DFT results

| Compound | Symmetry | Functional | Result | measured |
|---|---|---|---|---|
| Pd-Au-Sn compound PdAu₄Sn | C2/m | r²SCAN | states at Fermi level with spin-orbit coupling 0.34 per eV per atom | - |
| barium gallium titanium telluride Ba₂GaTiTe₅ | Cmc2₁ | r2SCAN+rVV10 | volume 33.5 Å³ per atom | - |
| Rh-Pt compound RhPt₂ | P3̄m1 | r²SCAN | bulk modulus 246 GPa | - |
| C8H16Cl2O2Pt | C2/c | r2SCAN+rVV10 | distance to the next valence band 0.00 eV | - |
| C₆H₄Br₂S₃ | P2₁/c | r2SCAN+rVV10 | volume 15.1 Å³ per atom | volume 15.50 Å³/atom (120 K, diffraction) |
| Ag7Zn3Ga2 | Fmmm | r²SCAN | mean Bader charge (Ag) -0.16 e; mean Bader charge (Zn) 0.29 e; mean Bader charge (Ga) 0.14 e | - |
| thallium manganese chromium fluoride Tl₂MnCr₃F₁₂ | R3̄m | r2SCAN+U | formation energy -2.75 eV per atom | - |
| Ti-V-Ga compound Ti₂VGa | Ama2 | r²SCAN | states at the Fermi level 0.82 per eV per atom | - |
| thallium lead neptunium chloride TlPb₂NpCl₈ | Pmmm | r2SCAN+rVV10 | energy above hull 57 meV/atom; cohesive energy 3.73 eV/atom; density 5.54 g/cm³; formation energy with spin-orbit coupling -1.637 eV/atom | - |
| Ca-Cu-Zn compound CaCu₂Zn₁₀ | Fmmm | r²SCAN | elastic constant (C44) 66.5 GPa; elastic constant (C55) 21.8 GPa; elastic constant (C66) 33.4 GPa | - |
| nickel platinum boride Ni₂Pt₆B | Fm3̄m | r²SCAN | electrons per atom (filled shells, Ni 3d) 8.6; band centre from the Fermi level (filled shells, Ni 3d) -2.06 eV; electrons per atom (filled shells, Pt 5d) 9.0; band centre from the Fermi level (filled shells, Pt 5d) -3.48 eV; electrons per atom (filled shells, B 2p) 2.6; band centre from the Fermi level (filled shells, B 2p) -6.14 eV | - |
| ScAg5 | P-62m | r²SCAN | elastic constant (C11) 148 GPa; elastic constant (C12) 91.8 GPa; elastic constant (C13) 62.6 GPa; elastic constant (C33) 163 GPa; elastic constant (C44) 24.3 GPa | - |
| CuNiF6 | R-3 | r2SCAN+U | electron mass (in the ab plane) 22 m_e; electron mass (along c) 22 m_e | - |
| Ba-Pt-Ga compound BaPtGa₄ | Cmcm | r²SCAN | colour CIELAB (L*) 85; colour CIELAB (a*) 1; colour CIELAB (b*) 4; colour CIELAB (C*) 4 | - |
| PaK₂SbO₆ | P4/mmm | r2SCAN shifted to the HSE06 gap | onset of direct absorption at 1 per μm 4.76 eV; calculated onset above band gap 0.76 eV; onset of direct absorption at 10 per μm 4.88 eV; direct absorption at 589 nm 0.00 per μm; efficiency of an ideal solar cell 0.5 μm thick by direct absorption 0.0 % | - |
| Mg-In-Sn compound Mg₃In₄Sn | C2/m | r²SCAN | states at Fermi level with spin-orbit coupling 0.44 per eV per atom | - |
| strontium neodymium copper sulfide SrNdCuS₃ | Pnma | r²SCAN | field gradient Vzz (Sr) -1.47 ×10²¹ V/m²; field gradient's asymmetry (Sr) 0.54; quadrupole coupling size (Sr) 10.9 MHz; highest NQR line (Sr) 1.77 MHz; field gradient Vzz (Cu) -0.88 ×10²¹ V/m²; field gradient's asymmetry (Cu) 0.25 | - |
| Zr-Cu-Al compound Zr₂Cu₂Al | Cmmm | r²SCAN | elastic constant (C11) 201 GPa; elastic constant (C12) 87.2 GPa; elastic constant (C13) 107 GPa; elastic constant (C22) 218 GPa; elastic constant (C23) 95.2 GPa; elastic constant (C33) 124 GPa | - |
| Pd-Pt-Al compound Pd₃PtAl₄ | R3 | r²SCAN | field gradient Vzz (Pd) 0.93 ×10²¹ V/m²; field gradient's asymmetry (Pd) 0.77; quadrupole coupling size (Pd) 14.8 MHz; highest NQR line (Pd) 4.07 MHz | - |
| barium bismuth oxide Ba₃BiO₆ | R3̄ | HSE06 | sizes of the largest moments within atomic spheres (O) 0.17 μB | - |
| manganese indium chromium sulfide MnIn₂Cr₂S₆ | C2/m | r²SCAN | resistivity times mean free path along worst axis 424 ×10⁻¹⁶ Ω m² | - |
| barium gallium arsenide BaGa₂As₂ | P2/m | r2SCAN+rVV10 | calculated band gap 0.28 eV | - |
| thallium cadmium manganese fluoride Tl₃Cd₂MnF₉ | P3̄m1 | r2SCAN+U | Curie Weiss temperature -14 K | - |
| cesium thallium telluride CsTlTe₂ | I4/mcm | r²SCAN | r2SCAN gap without the coupling 0.52 eV | - |
| KPbYCl6 | P-31c | r2SCAN+rVV10 | hole mass (in the ab plane) 13 m_e; hole mass (along c) 15 m_e | - |
| silver rhodium vanadium selenide Ag₂RhV₂Se₆ | P1̄ | r2SCAN shifted to the HSE06 gap | calculated onset above band gap 0.28 eV; onset of direct absorption at 10 per μm 1.86 eV; direct absorption at 589 nm 13 per μm; efficiency of an ideal solar cell 0.5 μm thick by direct absorption 24.9 % | - |
| Y-Rh-In compound YRhIn₂ | Cmcm | r²SCAN | colour CIELAB (L*) 74; colour CIELAB (a*) 4; colour CIELAB (b*) -3; colour CIELAB (C*) 5 | - |
| Gd₂ZnPo₂O₁₄S₂ | P1̄ | r2SCAN shifted to the HSE06 gap | refractive index at 589 nm (at 27° from c) 1.85; refractive index at 589 nm (at 51° from a) 1.90; refractive index at 589 nm (at 39° from a) 1.94 | - |
| BP₂H₅ | P1 | r2SCAN+rVV10 | electron density of states mass 1.7 m_e; effective density of conduction states at 300 K 5.4e+19 per cm³; distance to the next conduction band 0.62 eV; hole mass 1.3 m_e; hole density of states mass 3.3 m_e; effective density of valence states at 300 K 1.5e+20 per cm³ | - |
| Hf-Fe-Ir compound HfFeIr | Imma | r²SCAN | states at the Fermi level 0.60 per eV per atom | - |
| Hf-Ti-Zn compound Hf₂TiZn₅ | I4/mmm | r²SCAN | unscreened plasma energy of free electrons 3.37 eV; least unscreened plasma energy over polarisations 2.29 eV; lowest plasmon 15.29 eV; plasmonic quality −ε1/ε2 at 633 nm 0.07; sunlight absorbed by an opaque piece 43 %; daylight through a 10 nm film 23 % | - |
| Co-Pd-Al compound Co₃PdAl₄ | P4/mmm | r²SCAN | mean Bader charge (Co) -2.04 e; mean Bader charge (Pd) -1.65 e; mean Bader charge (Al) 1.94 e | - |